First-principles data

r2SCAN+rVV10 gives B1 PbTe a V/N of 34.2 Å³ per atom. Experimentally, it has a volume of 33.90 Å³/atom (diffraction).